DFT results

formula	space group	system	theory	remark	result	expt.
rock-salt ScN	Fm-3m	-	HSE06 hybrid DFT	-	theoretical direct gap Eg,dir 1.959 eV	smallest direct gap = 2.1 eV (rock-salt)
ordered Sn₀.₂₅Ge₀.₇₅	P-3m1	In(Ge) (site 2 of 3), sublattice concentration 1/24	r2SCAN meta-GGA	-	unit-cell parameter a 4.177 Å; lattice constant c 13.85 Å; mean dopant–neighbour distance over the 4 closest atoms 2.700 Å; relative change in volume per atom 1.248 %	-
alpha-SnS	Pnma	(010) surface, 8.1 Å film	DFT (PBE)	-	ionization potential 5.1 eV	SnS (Pnma): ionisation energy = 4.71 eV (single crystal, 300 K, XPS)
zinc-blende GaAs	F-43m	(110) facet, 16.0 Å thick film	DFT (PBEsol)	-	E_vac − E_CBM 4.1 eV	electron affinity = 4.07 eV (single crystal, (110) face, photoelectric threshold minus gap)
ordered Hf₀.₇₅Zr₀.₂₅NbN₂	P-6m2	-	DFT (PBEsol)	-	theoretical bandgap 0.0 eV	-
Tl₆NbAsSe₈	P-43m	-	LAK	doubtful: it includes the strain energy of another functional's geometry	heat of formation -0.6 eV atom⁻¹	-
La₂Y₂Lu₂O₉	P3m1	Vac(O)⁰ (next to 3 La, 3 Lu and 6 O), periodic cell with 45 atoms	HSE06+D3(BJ)-ATM	-	theoretical max. energy gap near EF 2.788 eV; theoretical HOMO-LUMO energy gap ΔEHL 1.873 eV	-
half-Heusler LuPtBi	-	(110) facet, 7.1 Å thick film	optB88-vdW	doubtful	vacuum work function 4.0 eV	-
LiH	R-3m	-2.4% biaxial strain in the (111) plane	PBE0	-	theoretical max. energy gap near EF 4.696 eV; theoretical HOMO-LUMO energy gap ΔEHL 4.696 eV	-
bcc Fe	Im-3m	(001) facet, 4.3 Å thick film	DFT (PBE)	-	surface energy γ 2.5 J/m2	Fe (bcc, Im-3m): mean surface energy = 2.1 J/m²
Al₄C₃	C2/m	Zn(Al) (site 1 of 2), biaxial ε∥ = +1.2% on (11-20), doping level 1/16	PBE+D3	-	theoretical max. energy gap near EF 0.980 eV; theoretical HOMO-LUMO energy gap ΔEHL 0.000 eV	undoped Al4C3 (R-3m): band gap = 2.3 eV (single crystal, optical absorption)
Al₂O₃	R-3	Vac(Al)⁰ (site 3 of 3), supercell of 40 atoms, under aluminum-rich conditions	SevenNet-l3i5+D3(BJ) (machine-learned potential)	-	E_form 10.9 eV	-
GeSb₂S₂Te₂	R3m	two-dimensional structure, 1-layer slab	DFT-LDA	doubtful	E_vac − E_CBM 5.2 eV	-
Si₂GeO₆	C2	-	r2SCAN0	doubtful: it includes the strain energy of another functional's geometry	excess enthalpy over a mechanical mixture of P3221 SiO₂ and P3221 GeO₂ 9.456 meV atom⁻¹	-
Sn₃N₄	I-43d	-	MACE-MPA-0 (machine-learned potential)	-	heat of formation 0.3 eV atom⁻¹	-
HfZrO4	I41/a	neutral Zr vacancy, 24-atom cell, from the pure elements	PET-OMat-S (machine-learned potential)	-	E_form 15.9 eV	-
Mg3B2O6	Pnnm	Hg substituting for B, 12.5% Hg	DFT (PBEsol)	-	theoretical max. energy gap near EF 3.436 eV; theoretical HOMO-LUMO energy gap ΔEHL 0.529 eV	-
LuInAsCl	-	In(Lu)⁰ in a sheet, periodic cell with 36 atoms	DFT (PBEsol)	doubtful	E_vac − E_CBM 4.7 eV	-
Li2S	Immm	Br substituting for S, under +3.6% of biaxial strain in the (110) plane, 1 in 8	DFT (PBE)	doubtful	total magnetization of the cell 0.186 Bohr magnetons; maximum atom-resolved spin moment 0.002 Bohr magnetons	-
AlN	Fm-3m	(110) surface, 7.2 Å film	HSEsol	-	theoretical bandgap 1.9 eV	bulk AlN (2H, P63mc): band gap = 6.2 eV (direct)
FeSi	-	(001)-oriented film, t ≈ 9 Å, outermost Fe atoms replaced with Ru	DFT (PBEsol)	-	nearest-neighbor distance averaged over all atoms 2.292 Å; thickness between the outermost atoms 7.673 Å; separation between a replacement atom and the closest atom in the rest of the thin film 2.354 Å	-
BaBiO₂Cl	Cmcm	-	DFT (PBE)	doubtful: it includes the strain energy of another functional's geometry	heat of formation -1.9 eV atom⁻¹	-
Si₃Ge₂Sn	Imm2	Vac(Si)⁰ (site 3 of 3), 30-atom host supercell, chemical potentials taken from the elemental phases	PET-OMAD-S (machine-learned potential)	-	E_form 1.0 eV	-
MoSeS	P-3m1	under +3.6% of biaxial strain in the (0001) plane (on the ordered crystal's own axes)	r2SCANh	-	theoretical max. energy gap near EF 1.039 eV; theoretical HOMO-LUMO energy gap ΔEHL 1.039 eV	MoSeS (P3m1): optical gap = 1.78 eV (film, 1 layer, 0 K, photoluminescence of the neutral exciton)
Si₂CGe	Cm	(010) facet, 6.8 Å thick film	PBEsol+D3(BJ)	-	E_vac − E_CBM 4.7 eV	-
SnSb₂S₂Te₂	-	Vac(Sb)⁰ (next to 3 S and 3 Te) in a sheet, supercell of 28 atoms at an in-plane biaxial strain of -0.5%	DFT (PBEsol)	doubtful	vacuum work function 5.1 eV	-
alpha-quartz SiO2	P3221	(0001) surface, 10.9 Å film	HSE06@PBE	-	theoretical direct gap Eg,dir 5.835 eV	bulk SiO2 (P42/mnm): optical gap = 8.75 eV (single crystal, 290 K, optical absorption threshold)
Sn₃Ge₃Se₂STe₃	Cm	-	MACE-MPA-0 (machine-learned potential)	-	bulk modulus 29 GPa	-
SrGa₂	P6/mmm	Vac(Ga)⁰, supercell of 24 atoms, under strontium-rich conditions	SevenNet-0 (machine-learned potential)	-	E_form 0.4 eV	-
ordered W₀.₇₅Mo₀.₂₅S₁.₇₅Se₀.₂₅	P3m1	Vac(S)⁰ (site 7 of 7), 48-atom host supercell, chemical potentials taken from the elemental phases	PET-OMat-S+D3(BJ) (machine-learned potential)	-	E_form 3.5 eV	-
In₂GaP₃	Imm2	(100) facet, 4.0 Å thick film	DFT-LDA	-	E_vac − E_CBM 3.9 eV	-
YNi	-	(001) film, about 11 Å thick, with Si for the outermost Ni	DFT (PBE)	-	vacuum work function 3.3 eV	-